The sodium interstitial (Na_i) in Bi2OS2 in P4/nmm was studied in the study of a defect (r2SCAN+rVV10, against HSE06's band edges), where its defect's formation energy in mid-gap, under the growth that favours it equals 1.61 eV and its interstitial's formation energy in mid-gap, from its element equals -0.42 eV.

The antimony interstitial (Sb_i) in BiOS in I4/mmm was studied in a hydrogen-like model (on r2SCAN+rVV10's band mass) (remark: a hydrogen-like estimate), where its defect's donor level by DD-RSH-CAM, below the conduction-band bottom equals 0.00 eV and its defect's deepest level by DD-RSH-CAM, from the nearer band edge equals 0.00 eV.

Within HSE06, LuP3O9 (lutetium metaphosphate) in Cc is found to have a calculated least direct gap of 7.66 eV and a calculated band gap with spin-orbit coupling of 7.63 eV.

Within r2SCAN, ZnCu4Pt3 in Immm is found to have a volume of 13 Å³/atom.

The (012) surface of CuGeAsTe in I212121 was studied in r2SCAN+rVV10, where its work function equals 5.0 eV.

The (110) surface of Cr3Nb3N in Fd-3m was studied in r2SCAN, where its surface energy equals 2.6 J/m2.

Within r2SCAN, the (110) surface of Zn7HgCu16Ge8S32 in P-42m (remark: may be polar) is found to have a surface energy of 0.6 J/m2.

Within r2SCAN+rVV10, the (103) surface of ZnCdAg2 in P4/mmm is found to have a surface energy of 1.2 J/m2.

Measurements on WN (P-6m2) find a volume of 10.23 Å³/atom (diffraction). Within r2SCAN, δ-tungsten mononitride is found to have a volume of 10 Å³/atom.

HfSrSb2 in R-3m was studied in r2SCAN, where its volume equals 30 Å³/atom.

Within r2SCAN+D4, the (10-1) surface of PtC8S4F12 in P21/c is found to have a surface energy of 0.1 J/m2.

Zn2MgTe3 in Cc was studied in HSE06, where its calculated band gap equals 2.5 eV.

Within r2SCAN+rVV10, the (0001) surface of YSiI in P-3m1 is found to have a surface energy of 0.1 J/m2.

Y4N2Se2S in C2/m was studied in G0W0 from r2SCAN (with r2SCAN's spin-orbit coupling added), where its calculated least direct gap by G0W0 with spin-orbit coupling equals 2.76 eV and its calculated excess of the least direct gap over the band gap by G0W0 with spin-orbit coupling equals 0.05 eV.

Within r2SCAN, without spin-orbit coupling, averaged at 300 K, Bi4Ta2O11 in P-1 is found to have a mean hole mass of 5.09 mₑ.

Within an optimally tuned hybrid with spin-orbit coupling, wolframite-type scandium tantalate is found to have a calculated band gap of 6.4 eV.